{"compound": "NaH3SO5", "space_group": "Cc", "experimental value": "formation enthalpy = -1420 kJ/mol (monoclinic, 298 K)", "method": "r2SCAN", "formation energy from the elements [eV/atom]": -1.45}
{"compound": "ScHf5", "space_group": "P-62m", "method": "SevenNet-l3i5 (machine-learned potential)", "formation energy from the elements [eV/atom]": -0.03}
{"compound": "MgZnGe2O6", "space_group": "R3", "method": "SevenNet-l3i5 (machine-learned potential)", "formation energy from the elements [eV/atom]": -1.84}
{"compound": "zinc blende AlAs", "experimental value": "formation enthalpy = -27.8 kcal/mol (298 K)", "method": "PBE", "formation energy from the elements [eV/atom]": -0.49}
{"compound": "α-cristobalite SiO2", "experimental value": "formation enthalpy = -909 kJ/mol, or -3.14 eV/atom (α-cristobalite, 298 K)", "method": "PBEsol", "remark": "doubtful: it includes the strain energy of another functional's geometry", "formation energy from the elements [eV/atom]": -2.88}
{"compound": "ordered Mg0.5Cd0.5Te", "space_group": "I-42d", "method": "PBEsol", "formation energy from the elements [eV/atom]": -0.60}
{"compound": "Ga5AlSb3P3", "space_group": "Cm", "method": "PET-MAD-S 1.6 (machine-learned potential)", "formation energy from the elements [eV/atom]": -0.34}
{"compound": "pyrochlore-type In2Si2O7", "method": "SevenNet-0+D3(BJ) (machine-learned potential)", "formation energy from the elements [eV/atom]": -2.27}
{"compound": "α-SnO", "space_group": "P4/nmm", "system": "sheet, 1 layer", "method": "r2SCAN+rVV10", "formation energy from the elements [eV/atom]": -1.34}
{"compound": "wurtzite LiI", "experimental value": "LiI (NaCl type, Fm-3m): formation enthalpy = -271.1 kJ/mol, or -1.405 eV/atom (298 K)", "method": "PBE+D3(BJ)", "formation energy from the elements [eV/atom]": -1.50}
{"compound": "HfPdSi", "space_group": "Pnma", "method": "PET-OMat-S (machine-learned potential)", "formation energy from the elements [eV/atom]": -0.94}
{"compound": "β-GaS", "space_group": "P63/mmc", "experimental value": "formation enthalpy = -46.4 kcal/mol (298 K, combustion calorimetry)", "method": "PBE+D3(BJ)", "formation energy from the elements [eV/atom]": -0.74}
{"compound": "MoCoSi", "space_group": "Pnma", "method": "PET-OMat-S (machine-learned potential)", "formation energy from the elements [eV/atom]": -0.50}
{"compound": "RbInBr4", "space_group": "P2_1/c", "method": "r2SCAN+D3(BJ)", "remark": "doubtful: it includes the strain energy of another functional's geometry", "formation energy from the elements [eV/atom]": -1.52}
{"compound": "VWO4", "space_group": "Pc", "method": "WC", "remark": "doubtful: it includes the strain energy of another functional's geometry", "formation energy from the elements [eV/atom]": -2.08}
{"compound": "chalcopyrite AgGaTe2", "experimental value": "formation enthalpy = -140.2 kJ/mol", "method": "PET-OMAD-S (machine-learned potential)", "formation energy from the elements [eV/atom]": -0.21}
{"compound": "Li2ScBiS4", "space_group": "C2/m", "method": "MACE-MPA-0 (machine-learned potential)", "formation energy from the elements [eV/atom]": -1.25}
{"compound": "TiTaC", "space_group": "R3m", "method": "PBEsol", "formation energy from the elements [eV/atom]": -0.62}
{"compound": "In2GaAlP4", "space_group": "Cm", "method": "PBEsol", "formation energy from the elements [eV/atom]": -0.34}
{"compound": "Cs4SnTe4", "space_group": "P-43m", "method": "r2SCAN", "remark": "doubtful: it includes the strain energy of another functional's geometry", "formation energy from the elements [eV/atom]": -1.01}
{"compound": "Mg3Br5Cl", "system": "sheet", "method": "PW91", "formation energy from the elements [eV/atom]": -1.70}
{"compound": "Mn3Pt", "space_group": "P6_3/mmc", "method": "PBEsol", "formation energy from the elements [eV/atom]": -0.24}
{"compound": "CsICl2", "space_group": "R-3m", "experimental value": "formation enthalpy = -511 kJ/mol (powder, reaction calorimetry with aqueous silver nitrate)", "method": "LDA", "formation energy from the elements [eV/atom]": -1.62}
{"compound": "AgInSn", "space_group": "P3m1", "method": "r2SCAN", "formation energy from the elements [eV/atom]": 0.09}